DFT results

According to MACE-MPA-0 (machine-learned potential), AgCu8 [P-31m] has a volume of 12.8 Å^3/atom.
According to DFT-PBEsol, CuPd4In [Cmmm] has a volume of 14.8 Å^3/atom.
At the DFT-PBEsol level, MgLa2TaO6 [R-3] (-2% isotropic strain within the (11-20) plane) shows a volume of 12.2 Å^3/atom.
According to optB88-vdW, wurtzite CdSe [P63mc] (+1.2% uniaxial strain along [1-100]) has a volume of 30.1 Å^3/atom. When unstrained CdSe (P63mc) is measured, the volume is 28.05 Å³/atom (diffraction).
According to DFT (LDA), BiS2 [C2/m] (remark: doubtful: it relaxed to a cell whose proportions differ from the given one's by over 8%) has a volume of 25.0 Å^3/atom.
At the hybrid DFT (HSE06) level, fluorite-type MgH2 shows a volume of 8.8 Å^3/atom. In the lab, MgH2 (P42/mnm) shows a volume of 10.27 Å³/atom (diffraction).
At the DFT (r2SCAN) level, Lu6TaO12 [R-3] (-2% biaxial strain in the (0001) plane) shows a volume of 12.5 Å^3/atom.
According to DFT-PBEsol, CaCu2Se2 [P-3m1] has a volume of 19.0 Å^3/atom.